crystal & symmetry & case & method & remark & result & expt. \\
\hline
spinel Co3S4 & - & - & GGA-PBEsol & - & cell parameter a 9.152 Å & a = 9.41 Å (linnaeite, spinel type) \\
hcp Tb & - & - & GGA-PBE & - & cell parameter a 3.633 Å; lattice parameter c 5.677 Å & a = 3.604, c = 5.698 Å (hexagonal) \\
brownmillerite Ca2Fe2O5 & - & - & HSEsol & - & bulk modulus 146 GPa & - \\
rhombohedral NaYbS2 (sodium ytterbium sulfide) & R-3m & - & rVV10 & - & average volume per atom 22.3 A^3/atom & volume 22.07 Å³/atom (diffraction) \\
antifluorite Na2S & Fm-3m & - & r²SCANh & - & cell parameter a 6.509 Å & a = 6.539 Å (antifluorite) \\
cubic perovskite BaSnO3 & - & - & SCAN & - & aggregate shear modulus 103 GPa; E (polycrystalline average) 253 GPa; Poisson's ratio (polycrystalline average) 0.230; single-crystal elastic constant C11 294 GPa; single-crystal elastic constant C12 86.9 GPa; single-crystal elastic constant C13 86.9 GPa & shear modulus 99.9 GPa (ceramic, 298 K, 95% dense), Young's modulus 244 GPa (powder, ultrasonic pulse-echo), Poisson's ratio 0.22 (cubic, ceramic) \\
tetragonal zircon BiVO4 & I41/amd & - & revPBE & - & aggregate shear modulus 33.9 GPa; E (polycrystalline average) 91.2 GPa; Poisson's ratio (polycrystalline average) 0.345; single-crystal elastic constant C11 150 GPa; single-crystal elastic constant C12 38.4 GPa; single-crystal elastic constant C13 76.9 GPa & - \\
calcite-type CdCO3 & - & - & BEEF-vdW, Reuss's bound, as under hydrostatic pressure & - & bulk modulus 80 GPa & bulk modulus 98 GPa (powder, 295 K, X-ray P-V data to 7.3 GPa) \\
bismuthinite (Bi2S3) & Pnma & geometry optimized at the r²SCAN+rVV10 level & B3LYP & - & calculated energy band gap 2.37 eV & band gap 1.3 eV (orthorhombic) \\
SmBiW2O9 & Pnma & on the r2SCAN structure & HSE06 hybrid DFT & 4f levels left out & calculated minimum direct energy gap 4.52 eV & - \\
Rb3Sb2Br9 & P-3m1 & on the r2SCAN+rVV10 structure & evGW0 & - & calculated minimum direct energy gap 3.29 eV & optical gap 2.48 eV (at an unstated temperature) \\
Heusler Co2FeGe & Fm-3m & - & OFR2 & - & cell parameter a 5.672 Å & a = 5.743 Å (powder X-ray diffraction) \\